Calculated properties

Formula  Symmetry  System  Functional  Remark  Result  measured
Sn₂OF₂  C2/m  -0.75% uniaxial strain along [001]  HSE06@PBE  doubtful: the k-points may have missed a band edge, or a crossing of bands  calculated band-gap energy 3.2 eV  -
W2TiMoSe8  Pmm2  +1% biaxial strain in the (010) plane  PBE+D3(BJ)  -  volume per atom 20 Å3/atom  -
SnGeO₄  I4₁/a  -  PBEsol  -  lowest q = 0 optical phonon frequency ν_opt (minus sign if imaginary) 111.9 cm^-1  -
Ag₇Cd  Cmmm  -1% biaxial strain in the (010) plane  PBEsol  -  lattice parameter a 5.689 Å; b-axis lattice constant 8.306 Å; cell parameter along the c axis 5.708 Å; density 10.68 g/cm^3; ⟨d_NN⟩ 2.838 Å; shortest Ag–neighbor distance in the first coordination shell 2.831 Å  -
YSc₆InN₈  C2/m  -  PET-OMAD-S (machine-learned potential)  -  arithmetic mean of the Voigt and Reuss shear moduli 137.6 GPa; E_VRH 333.2 GPa; Poisson's ratio (Voigt–Reuss–Hill average) 0.211; longitudinal wave velocity of the polycrystalline aggregate 8.518 km/s; v_t (polycrystal) 5.155 km/s; Debye temperature Θ_D from the average sound velocity 746.4 K  -
copper indium diselenide  P3m1  -1% biaxial strain in the (0001) plane  PBEsol  -  calculated band-gap energy 0.0 eV  unstrained CuInSe2 (chalcopyrite, I-42d): band gap 1.02 eV (300 K)
VWO₅  Cc  -  PBE  -  largest local magnetic moment (spin contribution) 0.868 Bohr magnetons  -
V4Zn5  I4/mmm  -  PBEsol  -  volume per atom 13 Å3/atom  volume 14.22 Å³/atom (diffraction)